Simulation summary

Compound & Symmetry & System & Functional & Remark & ΔE$_f$ [eV/atom] & measured \\
\hline
InGaSTe & C2 & - & DFT-PBE & - & -0.34 & - \\
ScHf2Zr2AlN2 & P3m1 & - & DFT-PBEsol & - & -1.08 & - \\
SrCa$_3$Hg$_2$Sn$_2$ & P$\bar{4}$m2 & - & BLYP & - & -0.70 & - \\
rammelsbergite (nickel diarsenide) & - & - & DFT-PBEsol & - & -0.30 & - \\
SnHf2SiO8 & P-1 & - & DFT-PBEsol & - & -2.84 & - \\
VRuCoNiSi$_8$ & Cm & - & AM05 & doubtful: it includes the strain energy of another functional's geometry & -0.38 & - \\
LiCuIn$_2$F$_8$ & C2/m & - & PET-MAD-S 1.6 (machine-learned potential) & doubtful & -2.57 & - \\
WSeTe & P63mc & - & PBE+D3(BJ) & - & -0.29 & - \\
Cd$_4$HgTe$_2$Se$_3$ & Cm & - & DFT-PBE & doubtful: it includes the strain energy of another functional's geometry & -0.47 & - \\
Ge$_2$CO$_2$ & I$\bar{4}$m2 & 2D sheet, 1 monolayer & DFT (LDA) & doubtful: it includes the strain energy of another functional's geometry & -0.79 & - \\
NaCl-type lutetium nitride & - & - & PET-MAD-S 1.6 (machine-learned potential) & - & -2.14 & formation enthalpy -339 kJ/mol (rock salt) \\
TiGeSi & C2/c & - & DFT (LDA) & - & -0.54 & - \\
Ba$_2$LaNbO$_6$ & C2/m & - & AM05 & doubtful: it includes the strain energy of another functional's geometry & -3.10 & - \\
boron nitride (BN) & P$\bar{6}$m2 & 2D sheet, 1 monolayer & PET-OMAD-S (machine-learned potential) & doubtful: it includes the strain energy of another functional's geometry & -1.36 & - \\
rutile-type ruthenium(IV) oxide & - & - & DFT-PBEsol & - & -1.12 & formation enthalpy -313.5 kJ/mol (298.15 K, solid-electrolyte emf with measured heat capacities) \\
α-silicon nitride & - & - & revTPSS & doubtful: it includes the strain energy of another functional's geometry & -1.16 & formation enthalpy -828.9 kJ/mol (α) \\
SnGe$_4$Si & P3m1 & - & PW91 & doubtful: it includes the strain energy of another functional's geometry & 0.07 & - \\
Co$_2$NiSi$_6$ & I4/mmm & - & DFT-r2SCAN & - & -0.43 & - \\
Ni$_8$SnGeSi$_6$ & Amm2 & - & DFT-r2SCAN & - & -0.29 & - \\
InAl$_2$N$_2$As & P3m1 & - & DFT-PBEsol & - & -0.35 & - \\
Mo$_4$S$_3$Se$_5$ & Pm & - & DFT (LDA) & doubtful: it includes the strain energy of another functional's geometry & -0.85 & - \\
GaAl$_3$P$_3$As & R3m & - & DFT (LDA) & - & -0.51 & - \\
SnGe$_3$ & P3m1 & - & DFT-PBEsol & - & 0.06 & - \\
SnSi$_6$C$_7$ & R3m & - & DFT-PBEsol & - & -0.04 & - \\